Calculated properties

inverse perovskite InTi₃C; PET-OMAD-S (machine-learned potential); enthalpy of formation -0.63 eV atom⁻¹
Zr₂TiN₃ in P3̄m1; LDA+SOC (remark: doubtful: it includes the strain energy of another functional's geometry); enthalpy of formation -2.14 eV atom⁻¹
AlRu₂Ta in P4/mmm; PBEsol; C33 446.6 GPa; C44 136.6 GPa; Drude ħω_p (rms average over x, y and z) 2.786 eV; Drude ħω_p (ab-plane component) 2.217 eV; ħω_p,c 3.667 eV; mean ρ0 × λ over crystal directions 39.43 10⁻¹⁶ Ω m²
Hf₄C₃N in Pm3̄m; PBEsol; polycrystalline transverse sound velocity 3.957 km/s; Debye temperature derived from elastic moduli 567.8 K
TiSiC2 in R3m, +2% uniaxial strain along [1-100], other dimensions held; PBEsol; elastic strain energy 4.742 meV per atom; σ_uniaxial (tensile > 0) 6.732 GPa
3C-gallium monophosphide, -0.75% isotropic strain within the (001) plane; PBEsol; direction-averaged hole mass mh (harmonic mean) 0.208 m_e; shear modulus (VRH average) 52.99 GPa; modulus of elasticity (Hill average) 132.4 GPa; elastic strain energy 1.041 meV per atom; mean in-plane stress σ∥ (positive = tensile) -1.079 GPa; vs experiment: unstrained GaP (F-43m): shear modulus 56.5 GPa; unstrained GaP (sphalerite, F-43m): hole mass 0.67 m_e; unstrained GaP (zincblende, F-43m): Young's modulus 142.9 GPa (isotropic polycrystal average)
B2PN in P-4m2; PBEsol; largest normal-mode wavenumber at the simulation cell's Brillouin-zone center 997.0 1/cm; mixing enthalpy with respect to F4̄3m BP and F4̄3m BN 529.8 meV per atom
WMoC in Pmn2₁; PW91; calculated VBM–CBM gap 0.00 eV
Pd₂Zr in I4/mmm; PET-OMAD-S (machine-learned potential); frequency of the lowest Γ-point optical mode (negative values denote imaginary frequencies) 129.4 1/cm
hexagonal trisodium antimonide; PBEsol; direction-averaged hole mass mh (harmonic mean) 0.184 m_e
delafossite copper aluminum dioxide in R3̄m, 8 GPa; PBEsol; frequency of the lowest Γ-point optical mode (negative values denote imaginary frequencies) 148.3 1/cm; mean high-frequency relative permittivity 5.763; directionally averaged lattice thermal conductivity κL at 300 K 79.04 W/mK; κL (⊥ c, 300 K) 75.60 W/mK; phonon thermal conductivity along the c-axis at 300 K 85.92 W/mK; directionally averaged lattice thermal conductivity at 300 K without isotope scattering 80.35 W/mK; vs experiment: CuAlO2 (R-3m) at ambient pressure: electronic permittivity 3.6 (single crystal, along c, refractive index from interference fringes); CuAlO2 (delafossite, R-3m) at ambient pressure: thermal conductivity 3.5 W/(m K) (298 K, bulk material), thermal conductivity 3.5 W/(m K) (298 K)
SnKP in P6₃mc; PBEsol; bulk modulus B0 31 GPa